GeSi<sub>5</sub> (P3m1)
functional: DFT (PBE)
calculated band gap: 0.6 eV

2H-AlP
functional: DFT (PBE)
bulk modulus: 82 GPa
measured: AlP (F-43m): bulk modulus = 95 GPa

InGa<sub>3</sub>Al<sub>2</sub>N<sub>6</sub> (P3m1), biaxially strained by +1.5% in the (0001) plane
functional: DFT (PBE)
strain normal to the (0001) plane: -0.745 %

Nb6CN2 (P-31m), P-31m order with 33% unlike pairs
functional: MACE-MPA-0 (machine-learned potential)
formation energy: -0.8 eV per atom

In<sub>2</sub>PSb (P-4m2), shear strain of +2.4% between the [100] and [001] directions
functional: DFT-LDA
energy relative to the unstrained cell: 1.727 meV/atom
shear stress: 0.795 GPa

TaGaP (P-62m), +1% uniaxial deformation along [0001]
functional: MACE-MPA-0 (machine-learned potential)
energy relative to the unstrained cell: 0.853 meV/atom
uniaxial stress, positive in tension: 1.714 GPa

Sc<sub>2</sub>O<sub>3</sub> (R3m), -0.5% uniaxial deformation along [1-100]
functional: PET-OMat-S+D3(BJ) (machine-learned potential)
energy relative to the unstrained cell: 0.131 meV/atom
uniaxial stress, positive in tension: -0.702 GPa

Nb<sub>3</sub>WO<sub>8</sub> (P2/m)
functional: DFT (PBEsol)
density of states within about 0.4 eV of the Fermi level: 0.436 states/eV per atom

HfTi4C2N3 (R3m), +1% biaxial strain in the (0001) plane, other dimensions held
functional: DFT (PBEsol)
density of states within about 0.2 eV of the Fermi level: 0.290 states/eV per atom
energy relative to the unstrained cell: 4.028 meV/atom
mean in-plane stress, positive in tension: 6.518 GPa

GaAlNSb (R3m)
functional: DFT-LDA
remark: doubtful
density of states within about 0.2 eV of the Fermi level: 0.243 states/eV per atom
mean Fermi velocity: 9.223 10⁵ m/s

BaSrTi2O6 (Fm-3m)
functional: r2SCAN meta-GGA
remark: doubtful: it includes the strain energy of another functional's geometry
formation energy: -3.4 eV per atom

MgZnSn<sub>4</sub>O<sub>10</sub> (Amm2), biaxially strained by +1% in the (001) plane
functional: DFT (PBEsol)
energy relative to the unstrained cell: 1.829 meV/atom
mean in-plane stress, positive in tension: 2.457 GPa

Ni<sub>2</sub>WO<sub>6</sub> (P4<sub>2</sub>/mnm)
functional: r2SCAN meta-GGA
net magnetic moment: 0.2 μB per atom

NbMoCN (P3m1)
functional: r2SCAN meta-GGA
volume: 10 Å³ per atom

HgO (P3<sub>1</sub>21)
functional: DFT (PBE)
volume: 18 Å³ per atom
measured: HgO (Imm2): volume = 16.13 Å³/atom (diffraction)

Li<sub>2</sub>Ga (Cmcm), biaxially strained by +0.5% in the (010) plane
functional: DFT (PBEsol)
density of states within about 0.2 eV of the Fermi level: 0.243 states/eV per atom
energy relative to the unstrained cell: 0.125 meV/atom
mean in-plane stress, positive in tension: 0.285 GPa